Within LDA, Sb3AsSe3 in R3m (+2.4% uniaxial strain along [1-100]) (remark: doubtful) is found to have a reciprocal of the direction-averaged inverse hole effective mass of 0.729 m0.
Mo1 S3 Se5 W3 in No. 8 (+1.6% biaxial strain in the (100) plane, other dimensions held) was studied in PBE+D3(BJ), where its average distance from each atom to its closest neighbor equals 2.471 Å, its shortest S–neighbor distance in the first coordination shell equals 2.418 Å and its maximum first-shell bond length around sulfur equals 2.430 Å.
Au2 O3 in No. 43 was studied in GGA-PBE, where its unit-cell parameter a equals 10.59 Å, its lattice parameter b equals 12.97 Å, its length of lattice vector c equals 4.047 Å, its ρ equals 10.55 g/cm³ and its average distance from each atom to its closest neighbor equals 2.000 Å. Experiment gives it a = 10.52, b = 12.827, c = 3.838 Å (diffraction, on the paper's own axes) and a density of 11.33 g/cm³.
Hf1 O4 Ti1 in No. 115 was studied in revPBE, where its calculated smallest direct gap equals 2.447 eV.